PBEsol gives InGa3B2P6 [P3m1] a crystallographic density Dx of 4.114 g/cm^3, a mean NN distance of 2.179 Å, a unit cell dimension a of 3.654 Å, a cell parameter along the c axis of 18.55 Å and a d_avg (P site to first-shell neighbours) of 2.242 Å.
r2SCAN predicts that LaSbAl2O6 [I-42m] has a crystallographic density Dx of 6.405 g/cm^3, a mean NN distance of 2.009 Å, a unit cell dimension a of 5.294 Å, a cell parameter along the c axis of 7.596 Å and a mean bond length between the Sb site and its 12 nearest neighbours of 2.665 Å.
PBEsol predicts that Fe3Co2Pd [P4/mmm] has a crystallographic density Dx of 9.239 g/cm^3, a mean NN distance of 2.454 Å, a unit cell dimension a of 2.720 Å, a cell parameter along the c axis of 9.517 Å and a mean bond length between the Pd site and its 14 nearest neighbours of 2.767 Å.
PBE predicts that fluorite-type PtAl2 [Fm-3m] (+1% biaxial strain parallel to (001)) has a crystallographic density Dx of 7.815 g/cm^3, a mean NN distance of 2.581 Å, a minimum first-shell coordination distance d_min of Al of 2.581 Å, a largest Al–ligand distance in the first coordination shell of 2.581 Å and a lattice strain perpendicular to the (001) planes of -1.237 %. In experiments on unstrained PtAl2 (Fm-3m), the density is 7.963 g/cm³ (X-ray).
PBE gives La2NiGaSb4 [P-4m2] a crystallographic density Dx of 7.250 g/cm^3, a mean NN distance of 2.982 Å, a unit cell dimension a of 4.454 Å, a cell parameter along the c axis of 10.31 Å and a mean bond length between the Ga site and its 4 nearest neighbours of 2.734 Å.
PBE gives ZrSi2-type HfSi2 a crystallographic density Dx of 7.926 g/cm^3, a mean NN distance of 2.571 Å, a unit cell dimension a of 3.686 Å, a lattice constant b of 14.60 Å, a cell parameter along the c axis of 3.656 Å and a mean bond length between the Hf site and its 10 nearest neighbours of 2.793 Å. In the lab, it shows a density of 7.97 g/cm³ (C49) and a = 3.672, b = 14.57, c = 3.641 Å (diffraction, on the paper's own axes).
PBE gives LiCu2 [P-3m1] a crystallographic density Dx of 5.905 g/cm^3, a mean NN distance of 2.595 Å, a unit cell dimension a of 2.599 Å, a cell parameter along the c axis of 6.442 Å and a mean bond length between the Cu site and its 12 nearest neighbours of 2.606 Å.
PBEsol predicts that HgZnTe2 [P2] has a crystallographic density Dx of 7.844 g/cm^3, a mean NN distance of 2.675 Å, a unit cell dimension a of 7.635 Å, a lattice constant b of 4.391 Å, a cell parameter along the c axis of 9.874 Å and a cell angle beta (conventional cell) of 90.28 deg.
PBE predicts that InAl4N5 [R3m] has a crystallographic density Dx of 4.171 g/cm^3, a mean NN distance of 1.917 Å, a unit cell dimension a of 3.195 Å, a cell parameter along the c axis of 39.56 Å and a mean bond length between the Al site and its 4 nearest neighbours of 1.931 Å.
PBE+D3(BJ) gives LaTaCl8 [P2] a crystallographic density Dx of 3.436 g/cm^3, a mean NN distance of 2.427 Å, a unit cell dimension a of 5.958 Å, a lattice constant b of 7.706 Å, a cell parameter along the c axis of 6.366 Å and a cell angle beta (conventional cell) of 93.75 deg.
r2SCAN gives K2WCl6 [Fm-3m] (-0.5% biaxial strain parallel to (001)) a crystallographic density Dx of 3.392 g/cm^3, a mean NN distance of 2.606 Å, a minimum first-shell coordination distance d_min of Cl of 2.366 Å, a largest Cl–ligand distance in the first coordination shell of 2.371 Å and a lattice strain perpendicular to the (001) planes of 0.581 %.
PBEsol predicts that Na2LiAlH6 [Fm-3m] (+2% uniaxial strain along [110]) has a crystallographic density Dx of 1.460 g/cm^3, a mean NN distance of 1.928 Å, a minimum first-shell coordination distance d_min of Al of 1.743 Å, a largest Al–ligand distance in the first coordination shell of 1.758 Å and a mean transverse normal strain of -0.335 %. Measurements on unstrained Na2LiAlH6 (Fm-3m) find a density of 1.405 g/cm³.
PBEsol gives SnSiSe4 [C2] a crystallographic density Dx of 4.184 g/cm^3, a mean NN distance of 2.354 Å, a unit cell dimension a of 5.791 Å, a lattice constant b of 11.75 Å, a cell parameter along the c axis of 10.84 Å and a cell angle beta (conventional cell) of 95.25 deg.
PBE predicts that ZrWSi [P3m1] has a crystallographic density Dx of 9.173 g/cm^3, a mean NN distance of 2.559 Å, a unit cell dimension a of 3.366 Å, a cell parameter along the c axis of 5.594 Å and a mean bond length between the Si site and its 6 nearest neighbours of 2.597 Å.
PBE predicts that NbTaSiGe [Pmmm] has a crystallographic density Dx of 9.452 g/cm^3, a mean NN distance of 2.629 Å, a unit cell dimension a of 3.556 Å, a lattice constant b of 3.873 Å, a cell parameter along the c axis of 4.778 Å and a mean bond length between the Ta site and its 12 nearest neighbours of 2.894 Å.
PBEsol predicts that cuprite Cu2O (-1.5% biaxial strain parallel to (001)) has a crystallographic density Dx of 6.295 g/cm^3, a mean NN distance of 1.831 Å, a minimum first-shell coordination distance d_min of Cu of 1.831 Å, a largest Cu–ligand distance in the first coordination shell of 1.831 Å and a lattice strain perpendicular to the (001) planes of 2.657 %. In experiments on unstrained Cu2O (cubic, Pn-3m), the density is 6 g/cm³ (298 K).